{"compound": "YAg₂", "space_group": "I4/mmm, no. 139", "method": "rev-vdW-DF2", "unit cell dimension a [angstrom]": 3.714, "unit-cell parameter c [angstrom]": 9.174, "experiment": "a = 3.701, c = 9.201 Å (MoSi2 type)"}
{"compound": "Mn₃Sn", "space_group": "P6₃/mmc, no. 194", "method": "BLYP", "unit cell dimension a [angstrom]": 5.684, "unit-cell parameter c [angstrom]": 4.418, "experiment": "a = 5.66, c = 4.52 Å (Ni3Sn (D0_19) type, single-phase alloy near 21.4 at.% Sn, X-ray diffraction)"}
{"compound": "K₂FeGe₃Se₈", "space_group": "P2₁, no. 4", "method": "DFT (PBEsol)", "unit cell dimension a [angstrom]": 7.392, "b-axis lattice constant [angstrom]": 12.136, "unit-cell parameter c [angstrom]": 17.434, "β [°]": 95.85}
{"compound": "Ba₃Gd₂P₄S₁₆", "space_group": "Pbcn, no. 60", "method": "DFT (r2SCAN)", "unit cell dimension a [angstrom]": 19.315, "b-axis lattice constant [angstrom]": 10.366, "experiment": "a = 19.127, b = 10.28, c = 12.648 Å (293 K, diffraction, on the paper's own axes)"}
{"compound": "pyrite-type RuS₂", "space_group": "Pa3̄, no. 205", "method": "revPBE", "unit cell dimension a [angstrom]": 5.673, "experiment": "a = 5.609 Å (pyrite)"}
{"compound": "tetragonal CsO₂", "method": "DFT (PBEsol)", "unit cell dimension a [angstrom]": 4.325, "unit-cell parameter c [angstrom]": 7.172, "experiment": "a = 6.28 Å (tetragonal, powder X-ray diffraction)"}
{"compound": "Pd₃Pb", "space_group": "Pm3̄m, no. 221", "method": "rVV10", "unit cell dimension a [angstrom]": 4.151, "experiment": "a = 4.022 Å (ordered Cu3Au type)"}
{"compound": "cubic NiO", "method": "r2SCAN+D4", "unit cell dimension a [angstrom]": 4.153, "experiment": "a = 4.17 Å (cubic, 273 K)"}
{"compound": "YAB (YAl₃(BO₃)₄)", "method": "DFT (PBE)", "unit cell dimension a [angstrom]": 9.359, "unit-cell parameter c [angstrom]": 7.315, "experiment": "a = 9.295 Å"}
{"compound": "L10 FePt", "space_group": "P4/mmm", "method": "DFT (r2SCAN)", "unit cell dimension a [angstrom]": 2.733, "unit-cell parameter c [angstrom]": 3.725, "experiment": "a = 2.719, c = 3.722 Å (CuAu type (L1_0), primitive tetragonal cell, c/a = 1.369)"}
{"compound": "orthorhombic CaZrO₃", "space_group": "Pnma, no. 62", "method": "revPBE", "unit cell dimension a [angstrom]": 5.834, "b-axis lattice constant [angstrom]": 8.123, "unit-cell parameter c [angstrom]": 5.654, "experiment": "a = 4.02 Å (perovskite, pseudocubic cell, on the paper's own axes)"}
{"compound": "delta-AuSn", "space_group": "P63/mmc", "method": "DFT (PBEsol)", "unit cell dimension a [angstrom]": 4.333, "unit-cell parameter c [angstrom]": 5.549, "experiment": "a = 4.323, c = 5.517 Å (δ)"}
{"compound": "FeB-type YNi", "method": "LAK", "unit cell dimension a [angstrom]": 7.343, "b-axis lattice constant [angstrom]": 4.121, "unit-cell parameter c [angstrom]": 5.598, "experiment": "a = 7.156, b = 4.124, c = 5.515 Å (diffraction, on the paper's own axes)"}
{"compound": "Na₂Be₄(B₂O₅)(BO₃)₂", "space_group": "P1, no. 1", "method": "r2SCAN+D4", "unit cell dimension a [angstrom]": 8.821, "b-axis lattice constant [angstrom]": 12.664, "unit-cell parameter c [angstrom]": 15.197, "unit-cell parameter α [°]": 90.00, "β [°]": 89.99, "angle between the a and b axes [°]": 69.51}
{"compound": "CdSiP₂", "space_group": "I4̄2d, no. 122", "method": "PBE0", "unit cell dimension a [angstrom]": 5.689, "unit-cell parameter c [angstrom]": 10.483, "experiment": "a = 5.678, c = 10.423 Å (tetragonal)"}
{"compound": "BaFe12O19", "space_group": "P63/mmc", "method": "PBE+U", "unit cell dimension a [angstrom]": 5.967, "unit-cell parameter c [angstrom]": 23.459, "experiment": "a = 5.88, c = 23.2 Å (magnetoplumbite, M-type)"}
{"compound": "L12 ErPt₃", "method": "rev-vdW-DF2", "unit cell dimension a [angstrom]": 4.073, "experiment": "a = 4.052 Å (diffraction)"}
{"compound": "c-BAs", "method": "HSEsol", "unit cell dimension a [angstrom]": 4.747, "experiment": "a = 4.777 Å (cubic, 298 K)"}
{"compound": "Heusler Ru₂TiSn", "method": "vdW-DF2", "unit cell dimension a [angstrom]": 6.438}
{"compound": "Cs₂AgBiBr₆ double perovskite", "method": "AM05", "unit cell dimension a [angstrom]": 11.309, "experiment": "a = 11.271 Å (double perovskite)"}
{"compound": "C15 TaCo₂", "method": "rev-vdW-DF2", "unit cell dimension a [angstrom]": 6.681, "experiment": "a = 6.72 Å (MgCu2 type (C15))"}
{"compound": "O'3-NaNiO₂", "method": "optB86b-vdW", "unit cell dimension a [angstrom]": 5.403, "b-axis lattice constant [angstrom]": 2.844, "unit-cell parameter c [angstrom]": 5.546, "β [°]": 111.05, "experiment": "a = 5.321, b = 2.844, c = 5.582 Å (powder diffraction, on the paper's own axes)"}
{"compound": "LaSbS2Br2", "space_group": "P21/c", "method": "revPBE", "remark": "it relaxed far from the starting structure", "unit cell dimension a [angstrom]": 8.801, "b-axis lattice constant [angstrom]": 9.457, "unit-cell parameter c [angstrom]": 22.711, "β [°]": 103.93}
{"compound": "wolframite-type InTaO₄", "method": "hybrid DFT (HSE06)", "unit cell dimension a [angstrom]": 4.837, "b-axis lattice constant [angstrom]": 5.798, "unit-cell parameter c [angstrom]": 5.163, "β [°]": 91.35, "experiment": "a = 4.826, b = 5.775, c = 5.155 Å (wolframite, powder XRD, on the paper's own axes)"}